Formula & Space group & Method & Result & measured \\
\hline
Cs₂LiLaI₆ & Fm3̄m, No. 225 & GGA-PBE & computed least direct gap 2.95 eV & - \\
Th3NbInSn4 & Cmcm & PBEsol, fully quasi-harmonic & mean linear thermal expansion at 300 K in the full quasi-harmonic approximation by PBEsol 9.9 10⁻⁶/K & - \\
EuAl₂Ge₂ & P3̄m1, No. 164 & r²SCAN & density 5.27 g/cm³; cohesive energy 3.94 eV/atom; states at Fermi level 0.27 per eV per atom & - \\
Mn₂Au₅ & C2/m, No. 12 & GGA-PBE & volume 17.0 Å³ per atom & volume = 16.67 Å³/atom (diffraction) \\